Computed values

GLLB-SC predicts that Mg4CdHgSe6 (space group P1, #1) has a calculated bandgap of 3.0 eV.
r2SCAN+D3(BJ) predicts that Al2B4N3As3 (space group Amm2, #38) has an enthalpy of formation of -0.2 eV per atom.
DFT-r2SCAN predicts that MgHgZn3Te5 (space group Imm2) has an enthalpy of formation of -0.6 eV per atom.
DFT-r2SCAN predicts that BeP2 (space group P21/c, #14) (+1% biaxial strain in the (010) plane, other dimensions held) has a calculated bandgap of 1.3 eV.
DFT-HSE06 gives MnRh (space group Pm-3m) (spins up-up-down) (remark: doubtful) an energy difference ΔE with respect to the FM-initialised solution of -47.27 meV per Mn atom.
DFT (LDA) predicts that Cd4SnSe5 (space group R-3m, #166) has a mean atomic volume of 23 Å³/atom.
DFT-HSE06 predicts that Y5Se7 (space group C2/m, #12) (on the lattice of Y5S7) has a calculated bandgap of 0.0 eV.
LAK predicts that Ta2Nb2CrN5 (space group P-6m2) has a density of electronic states g(E) within roughly 0.2 eV on either side of the Fermi level of 0.218 states/eV per atom, a spin polarization near EF of 32.13 % and a largest atomic spin magnetic moment of 1.468 μB.
DFT-r2SCAN gives BaBiLiSSe2 (space group Cmcm) a directionally averaged hole effective mass (harmonic mean) of 0.382 m_e.
DFT-r2SCAN gives MgLu3Rh3Cu2 (space group Amm2) (-1.6% biaxial strain in the (001) plane) a density of electronic states g(E) within roughly 0.2 eV on either side of the Fermi level of 0.390 states/eV per atom, an E_strain of 4.752 meV atom⁻¹ and an average in-plane normal stress (+ tensile, − compressive) of -2.603 GPa.
HISS predicts that Ti2O (space group P42/mnm) has a mean atomic volume of 12 Å³/atom.
DFT-r2SCAN predicts that Nb2Mo2CN3 (space group P3m1) (-2.4% uniaxial strain along [0001]) has a density of electronic states g(E) within roughly 0.2 eV on either side of the Fermi level of 0.403 states/eV per atom, an E_strain of 11.41 meV atom⁻¹ and a σ_uniaxial (tensile > 0) of -14.26 GPa.
DFT-r2SCAN predicts that Ti3Ru4Pt2Al3 (space group P-3m1, #164) (remark: doubtful: it includes the strain energy of another functional's geometry) has an enthalpy of formation of -1.0 eV per atom.
r2SCAN+D3(BJ) gives Eu4PdCuZn2 (space group P-6m2, #187) an enthalpy of formation of -0.3 eV per atom.
DFT-PBEsol predicts that LuCuNiGe2 (space group I-4m2, #119) has a theoretical density of 9.469 g/cm^3, an average nearest-neighbor distance ⟨dNN⟩ of 2.490 Å, a unit cell dimension a of 3.942 Å, a c-axis lattice parameter of 9.985 Å and an average nearest-neighbor distance at the 16-coordinate Lu site of 3.110 Å.
DFT-PBEsol gives Mo2CoPt2CuAl2 (space group P-4m2, #115) a density of electronic states g(E) within roughly 0.2 eV on either side of the Fermi level of 1.052 states/eV per atom.
DFT-r2SCAN predicts that V2CrRuN4 (space group P3m1, #156) (-3.6% uniaxial strain along [1-100], other dimensions held) has an average nearest-neighbor distance ⟨dNN⟩ of 2.007 Å, a shortest center-to-vertex distance in the N coordination polyhedron of 1.967 Å and a maximum distance from N to its first-shell neighbors of 2.155 Å.
r2SCAN+rVV10 gives Tl4SSe (space group C2/m, #12) (-2.4% biaxial strain in the (010) plane) a unit cell dimension a of 13.33 Å, a length of lattice vector b of 4.400 Å, a c-axis lattice parameter of 7.293 Å, a theoretical density of 8.609 g/cm^3, an average nearest-neighbor distance ⟨dNN⟩ of 2.909 Å and a shortest center-to-vertex distance in the S coordination polyhedron of 2.856 Å.
DFT-r2SCAN gives Sc3Au2Hg (space group P4/mmm, #123) a density of electronic states g(E) within roughly 0.2 eV on either side of the Fermi level of 0.615 states/eV per atom.
rigid-ion Morse (force field) predicts that hematite (Fe2O3) has a mean atomic volume of 10 Å³/atom. In experiments on it, the volume is 10.06 Å³/atom (diffraction).
r2SCAN+D4+SOC predicts that Ag8Al3Ga3 (space group Pm, #6) (Pm order with 58% unlike pairs) has a density of electronic states g(E) within roughly 0.4 eV on either side of the Fermi level of 0.273 states/eV per atom.
PET-OMat-S (machine-learned potential) predicts that TaVGe (space group P-62m, #189) has a min. optical phonon freq. at Γ (imag. as negative) of 84.66 cm⁻¹.
DFT-r2SCAN gives Ir3Cu (space group I4/mmm) a mean atomic volume of 14 Å³/atom.
PET-MAD-S 1.6+D3(BJ) (machine-learned potential) gives Po3Bi2 (space group R-3m, #166) a VRH shear modulus G of 14.46 GPa, a Young's modulus (Voigt–Reuss–Hill average) of 38.58 GPa, an elastic modulus C11 of 58.06 GPa, an elastic modulus C12 of 24.00 GPa, an elastic modulus C13 of 33.51 GPa and an elastic modulus C33 of 50.52 GPa.
DFT (LDA) gives Pb2SnTiO6 (space group R3m) a calculated bandgap of 2.5 eV.
DFT-PBEsol predicts that BaSr2Mg3O6 (space group C2, #5) has a CBM effective mass of 0.39 m_e.
mBEEF gives Cd2Zn2Se3Te (space group C2, #5) a calculated bandgap of 1.4 eV.
DFT-HSE06 gives Cu2MnHfS4 (space group I-42m, #121) a calculated bandgap of 2.8 eV.
rev-vdW-DF2 predicts that Sc2CI2 (space group R-3m, #166) (started as C2/m) has a min. optical phonon freq. at Γ (imag. as negative) of 60.17 cm⁻¹.
DFT-PBEsol predicts that MgGa2SiN4 (space group Pmm2, #25) has a calculated minimum direct band gap of 1.530 eV.
DFT-HSE06 predicts that Ni6Cu2SnPb11 (space group Pm, #6) has a calculated bandgap of 0.0 eV.
DFT-PBEsol gives ScMnPt2 (space group P4/mmm) an enthalpy of formation of -0.8 eV per atom.